r2SCAN+rVV10 predicts that Br6 K1 La1 Sr1 (P-31c, trigonal) has a cell volume per atom of 38.7 Å^3/atom. r2SCAN meta-GGA predicts that scheelite-type PbWO4 (I41/a) has a cell volume per atom of 15.1 Å^3/atom. Experiment gives it a volume of 14.91 Å³/atom (1 K, diffraction). r2SCAN meta-GGA predicts that Dy1 O6 Pm3 (R-3, rhombohedral) has a cell volume per atom of 16.3 Å^3/atom. r2SCAN+rVV10 predicts that SrLa2Se3 (Immm) has a cell volume per atom of 28.6 Å^3/atom.